First-principles data

PET-OMat-S (machine-learned potential) run on Mn2CrSn in F-43m (remark: without LO-TO splitting) finished: highest optical phonon frequency at Γ = 253 cm-1
DFT (r2SCAN) run on chalcopyrite CuAlSe2 in I-42d, +2.25% uniaxial strain along [110], other dimensions held (remark: without LO-TO splitting) finished: highest optical phonon frequency at Γ = 356 cm-1
DFT (r2SCAN) run on In4Ga3AlP8 in P-4m2 (remark: without LO-TO splitting) finished: highest optical phonon frequency at Γ = 439 cm-1
DFT (LDA) run on InAsS in P21/m, +1.6% strain applied along the [100] axis (remark: without LO-TO splitting) finished: highest optical phonon frequency at Γ = 283 cm-1
MACE-MPA-0 (machine-learned potential) run on Pt2Al3 in P-3m1 (remark: without LO-TO splitting) finished: highest optical phonon frequency at Γ = 335 cm-1
MACE-MPA-0 (machine-learned potential) run on YCu in P63/mmc, using the YPt cell parameters (remark: without LO-TO splitting) finished: highest optical phonon frequency at Γ = 119 cm-1
r2SCAN+D3(BJ) run on ordered MgBr0.5I1.5 in Pm, -3% strain applied along the [010] axis (remark: without LO-TO splitting) finished: highest optical phonon frequency at Γ = 282 cm-1
SevenNet-0 (machine-learned potential) run on BaSr2GaO in P4/mmm (remark: without LO-TO splitting) finished: highest optical phonon frequency at Γ = 247 cm-1
r2SCAN+D3(BJ) run on GeBiTe2Se in C2 (remark: without LO-TO splitting) finished: highest optical phonon frequency at Γ = 300 cm-1
MACE-MPA-0+D3(BJ) (machine-learned potential) run on N in P63/mmc, at 1 GPa (remark: without LO-TO splitting) finished: highest optical phonon frequency at Γ = 2433 cm-1 [expt.: N2 (Pa-3) at ambient pressure: highest zone-centre phonon 2328 cm⁻¹ (Raman)]
DFT (r2SCAN) run on Ba4P2O in Cmce, (001) in-plane biaxial strain of +1%, no out-of-plane cell relaxation (remark: without LO-TO splitting) finished: highest optical phonon frequency at Γ = 376 cm-1
MACE-MPA-0 (machine-learned potential) run on Mg3IrGa3Ge2 in P-62m (remark: without LO-TO splitting) finished: highest optical phonon frequency at Γ = 195 cm-1